CrSr$_{2}$O$_{4}$ (#139) by r²SCAN+U => formation energy -2.80 eV per atom
RhSbTe (#198) by r²SCAN+rVV10 => formation energy -0.57 eV per atom
Rh$_{2}$CdSe$_{4}$ (#227) by a Pourbaix diagram (r²SCAN+rVV10, with tabulated energies of ions and oxides) => largest share of its atoms other than O and H that dissolve or leave as gas at pH 1 from −0.7 to 0.7 V 57 %, volume of the solids with oxygen that it turns into where it is least stable at pH 1 from −0.7 to 0.7 V, over its own 0.0, largest driving force to decompose in water at pH 1 from −0.7 to 0.7 V 0.58 eV per atom
IrKCs$_{2}$F$_{6}$ (#225) by r2SCAN => formation energy -2.55 eV per atom
La10Tl3I4 (P31m) by r2SCAN => largest atomic moment 0.21 μB, magnetisation 0.05 T, size of the spin polarisation at Fermi level 5 %, lead of parallel spins over the best other order 5 meV per magnetic atom
HoTm3O6 (R3) by PBE => formation energy -3.59 eV per atom
RbNiF4 (P4/mbm) by r²SCAN+U => formation energy -2.34 eV per atom
TaLuO$_{4}$ (#19), treated as non-magnetic by r2SCAN => volume 11.2 Å³ per atom; vs measured: TaLuO4 (P2/c): volume = 11.92 Å³/atom (diffraction)
K9Rh2O9 (P1) by r2SCAN (remark: the magnetic order is undecided) => largest atomic moment 1.33 μB, magnetisation 0.00 T, lead of parallel spins over the best other order -1 meV per magnetic atom
Mn$_{3}$NaSbO$_{6}$ (#5) by r²SCAN+U => formation energy -1.90 eV per atom
Ni$_{3}$Mg$_{2}$Li (#166) by PBE => density 4.72 g/cm³, energy above competing phases 20 meV/atom, cohesive energy 3.30 eV/atom, states at Fermi level 0.61 per eV per atom
Cr$_{2}$NaO$_{4}$ (#12) by PBE => magnetic moment 0.00 μB per atom